- high quartz (SiO2): HSE06@PBE calculated direct band gap 7.726 eV [measured: SiO2 (P42/mnm): optical gap = 8.75 eV (single crystal, 290 K, optical absorption threshold)]
- ordered Mg0.5Zn0.5O (P3m1, trigonal), +2.4% biaxial strain parallel to (0001), zero out-of-plane strain: PBE calculated direct band gap 1.616 eV [measured: Mg0.5Zn0.5O (alloy, P63mc): band gap = 4.5 eV (film)]
- PtNiGeSi (P21), +1% biaxial strain in the (100) plane: PBE density of states at the Fermi level 0.419 states/eV per atom
- BaSrZn2O2S2 (Amm2), -1.5% biaxial strain in the (001) plane: r2SCAN+rVV10 electron effective mass m* 0.43 m_e
- L10 NiFe (P4/mmm), started as P4/mmm: PET-OMat-S (machine-learned potential) atomic volume 11.2 Å3/atom [measured: volume = 11.49 Å³/atom (diffraction)]
- LaScAl2O6 (R32, rhombohedral): LDA calculated direct band gap 3.802 eV
- Y3Pd4 (R-3, rhombohedral): LDA atomic volume 19.3 Å3/atom
- CoPtGeSi (Pm, monoclinic), using the PdPtGeSi cell parameters: PBE average nearest-neighbour interatomic distance 2.413 angstrom, ⟨d⟩ from the Co site to its 10 NNs 2.677 angstrom
- hexagonal Y2O3 (P-3m1, trigonal), +1% biaxial strain parallel to (0001), zero out-of-plane strain: HSE06@PBE calculated band gap 5.82 eV [measured: unstrained Y2O3 (Ia-3): band gap = 5.6 eV (approximate value)]
- Ce2Pt2CdPb (Cm, monoclinic), +4.5% (001) biaxial strain: PBE (remark: doubtful: the average over energy may be far from the value at the Fermi level itself, and can even change the other way) near-Fermi-level density of states (DOS, window half-width ≈ 0.2 eV) 2.302 states/eV per atom, spin polarization around the Fermi energy 69.42 %
- Ti2AlN (P63/mmc, hexagonal), -0.8% (0001) biaxial strain: SevenNet-0 (machine-learned potential) E_strain 1.195 meV per atom, mean biaxial stress (tension positive) -1.811 GPa
- MgZn2O3 (P-3m1, trigonal), external pressure of 12 GPa: PBE (remark: without LO-TO splitting) top zone-centre optical mode 587 cm-1
- Ta2AsP (Imm2), +3% uniaxial strain along [010]: MACE-MPA-0 (machine-learned potential) frequency of the lowest Γ-point optical mode (negative values denote imaginary frequencies) 102.8 cm-1
- ScGaSb2 (P3m1, trigonal): PET-OMAD-S+D3(BJ) (machine-learned potential) atomic volume 30.2 Å3/atom
- Ba3RhVO7 (I4mm, tetragonal): MACE-MPA-0 (machine-learned potential) (remark: without LO-TO splitting) top zone-centre optical mode 559 cm-1
- lonsdaleite-type Sn: GFN1-xTB (tight binding) atomic volume 34.5 Å3/atom [measured: Sn (I41/amd): volume = 27.05 Å³/atom (diffraction)]
- GdZnTl (P63/mmc, hexagonal), +1.6% (0001) biaxial strain: r²SCAN highest spin moment of any atom 7.304 μ_B
- BaPbZrSnO6 (P4mm): SevenNet-0 (machine-learned potential) frequency of the lowest Γ-point optical mode (negative values denote imaginary frequencies) -63.84 cm-1
- CoAuCu2Sn4 (P3m1, trigonal), under uniaxial strain of -3% in the [11-20] direction: PBE near-Fermi-level density of states (DOS, window half-width ≈ 0.2 eV) 0.417 states/eV per atom, E_strain 4.331 meV per atom, uniaxial tensile stress (negative in compression) -2.223 GPa
- RbN2 (I4/mmm, tetragonal): r²SCAN calculated band gap 0.00 eV
- PtNiAl2 (P21, monoclinic), +0.8% (010) biaxial strain: SCAN (remark: doubtful) near-Fermi-level density of states (DOS, window half-width ≈ 0.2 eV) 0.193 states/eV per atom
- β-Ge3N4 (P63/m), +0.8% uniaxial strain along [0001]: r²SCAN E_strain 0.970 meV per atom, uniaxial tensile stress (negative in compression) 3.118 GPa
- ordered In0.5Ga0.5As (R-3m, rhombohedral), using the InGaSb2 cell parameters: r²SCAN average nearest-neighbour interatomic distance 2.914 angstrom, ⟨d⟩ from the As site to its 6 NNs 2.962 angstrom
- ordered Cd0.5Zn0.5S (Cm, monoclinic), under uniaxial strain of +1% in the [001] direction: HSE06@PBE calculated direct band gap 2.504 eV